DFT results

rMGGAC run on trigonal elemental selenium in P3₁21 finished: calculated band-gap energy = 1.60 eV; vs experiment: band gap = 1.8 eV (hexagonal selenium, quoted experimental value)
mBJ run on ordered Mg₀.₂₅Zn₀.₇₅Te in P4̄m2 finished: calculated band-gap energy = 2.57 eV; vs experiment: Mg0.25Zn0.75Te (alloy, F-43m): band gap = 2.4 eV (UV-vis-NIR transmittance)
HSE06+D3(BJ) run on PtS₃TeZr in P3m1, (0001) biaxial strain, ε = +1% finished: calculated band-gap energy = 0.30 eV
HISS run on molybdenum(VI) sulfide (MoS₃) in Imma finished: calculated band-gap energy = 0.00 eV
r2SCANh run on K2Ag2ZrSe4 in C2/m finished: calculated band-gap energy = 0.88 eV
GGA-PBEsol run on K2PdO2 in Cmc21 finished: calculated band-gap energy = 1.44 eV
HSE06 run on AgHfPdSi₂ in I4̄m2 finished: calculated band-gap energy = 0.00 eV
HSE06 run on B₂Co₃Y in P6/mmm, with the lattice vectors of ScCo₃B₂ finished: calculated band-gap energy = 0.00 eV; vs experiment: unstrained B2Co3Y (P6/mmm): band gap = 0 eV (a metal, no gap)
HSE06 run on La4SiSeS2 in P2/m, on the lattice of Y4SiSeS2 finished: calculated band-gap energy = 0.00 eV
HSE06 run on Si₂YZn₂ in C2/m, with the lattice vectors of YAl₂Si₂ finished: calculated band-gap energy = 0.00 eV
r2SCAN+D4 run on CaLuNO in Pmma finished: calculated band-gap energy = 1.79 eV
MN12-SX run on N₂WZn in P6₃/mmc, (101̄0) biaxial strain, ε = -1.5% finished: calculated band-gap energy = 1.09 eV
GW (G0W0 from PBEsol) run on Cd₃Mg₂Se₄Te₂Zn in P1 finished: calculated band-gap energy = 2.02 eV
DD-r2SCANH run on CuGa₂LiSe₄ in I4̄2m finished: calculated band-gap energy = 1.77 eV
GGA-PBEsol run on Sn3GeO8 in Pmmm finished: calculated band-gap energy = 0.75 eV
HSE06 run on AgF₆Na in R3̄ finished: calculated band-gap energy = 3.68 eV
DD-RSH-CAM run on β-cristobalite SiO2 in I-42d finished: calculated band-gap energy = 11.10 eV; vs experiment: SiO2 (quartz, P3121): band gap = 9.0 eV (approximate)
HSE06 run on Be₂Cd₂MgTe₅ in I4̄m2 finished: calculated band-gap energy = 2.46 eV
r2SCAN0 run on Rb2HfIBr5 in I4mm, +2.25% shear strain between [110] and [001] finished: calculated band-gap energy = 4.72 eV
HSE06 run on cubic calcium zirconium hexafluoride in Fm3̄m finished: calculated band-gap energy = 9.32 eV
HISS+SOC run on ordered In₀.₅Al₀.₅Bi in P4̄m2, with the lattice vectors of InAlSb₂ (remark: doubtful: so small a gap may close between the k-points) finished: calculated band-gap energy = 0.10 eV
vdW-DF3-opt1 run on InPd₅ in P6̄2m, with the lattice vectors of Ag₅In finished: calculated band-gap energy = 0.00 eV
GGA-PBEsol run on AlAs₂B₂P in Imm2, at p = 15 GPa (remark: doubtful: the gap is so narrow that the bands may be crossed or inverted) finished: calculated band-gap energy = 0.13 eV
r²SCAN run on AgAsCu₂Te₄ in I4̄2m finished: calculated band-gap energy = 0.00 eV
HISS run on Pt₂S₅SeTi in P3m1 finished: calculated band-gap energy = 0.92 eV
HSE06 run on Cu2Sb-type manganese aluminum germanide, (110) biaxial strain, ε = +2% finished: calculated band-gap energy = 0.00 eV; vs experiment: unstrained MnAlGe (P4/nmm): band gap = 0 eV (metallic, no gap)
r²SCAN run on Ca3SeC3 in Cmmm finished: calculated band-gap energy = 0.55 eV
r2SCAN-L run on CuRuTa in I4mm finished: calculated band-gap energy = 0.00 eV
HSE06 run on As₄CuZr₂ in P4̄m2 finished: calculated band-gap energy = 0.00 eV
B1WC run on Bi₃Br₄S₄Sb in P1, (100) biaxial strain, ε = +2.4% finished: calculated band-gap energy = 2.14 eV
HSE06 run on BiBr₂Cd₃Cl in Pm finished: calculated band-gap energy = 0.71 eV
HSE06 run on GeRh₂Zn in P4/mmm finished: calculated band-gap energy = 0.00 eV